DFT results

| formula | space group | case | theory | remark | result | measured |
|---|---|---|---|---|---|---|
| HfTiGe2Si2 | C2 | (100) surface, 6.5 Å film | DFT-PBEsol | - | E_vac − E_F 4.19 eV | - |
| rocksalt potassium fluoride(001) surface | - | 15.9 Å thick layer | HSE06@PBE | - | ionisation energy 7.83 eV | KF (Fm-3m): ionisation energy = 10.44 eV (photoelectric threshold) |
| NbSi₇C₈ | No. 156 | Ga_Si (site 6 of 7), doped with 4.76% gallium | GFN1-xTB (tight binding) | - | N(E) within ~0.4 eV of E_F 0.245 states/eV per atom | - |
| ThCr2Si2-type BaRu₂As₂(101) surface | No. 139 | 11.9 Å thick layer | DFT-PBEsol | - | N(E) within ~0.2 eV of E_F 0.679 states/eV per atom | - |
| lithium tetrachlorogallate | No. 12 | 2D slab, 1L | PBE+D3(BJ) | - | calculated E_gap 3.34 eV | - |
| intermetallic VAu₄ | No. 87 | - | DFT-PBEsol | - | N(E) within ~0.2 eV of E_F 0.898 states/eV per atom; spin polarization near the Fermi level 71.32 %; maximum local spin moment 1.655 Bohr magnetons | ordered moment = 1 μB (for V, pulsed-field magnetization) |
| hafnium(IV) sulfide | - | neutral V_Hf in a sheet, 36-atom supercell | DFT-HSE06 | doubtful: the step to a band edge, which was taken from another method's bands, may not hold here | calculated E_gap (HOMO-LUMO) 0.000 eV | - |
| NbFeSb | F-43m | Ti substituting for Nb, 1 in 8 | MACE-MPA-0 (machine-learned potential) | - | ΔE_sub -0.52 eV | - |
| PbSiGe₂(11-20) surface | No. 160 | 12.7 Å thick layer | DFT (LDA) | doubtful: it includes the strain energy of another functional's geometry | surface energy σ 0.75 J m-2 | - |
| Cd₃Se₂Te(110) surface | No. 36 | 4.3 Å thick layer | DFT-r2SCAN | - | surface energy σ 0.26 J m-2 | - |
| alpha-gallium sesquioxide | No. 167 | - | PBE+D4 | doubtful: it includes the strain energy of another functional's geometry | formation energy from the elements -1.95 eV atom⁻¹ | Ga2O3 (β, monoclinic, C2/m): formation enthalpy = -1089.1 kJ/mol, or -2.2576 eV/atom |
| tantalum tungsten silicide (TaW₂Si₆) | No. 69 | neutral Si_W, vs. pure elements, 27 atoms/cell | PET-MAD-S 1.6 (machine-learned potential) | - | formation energy E_f 3.85 eV | - |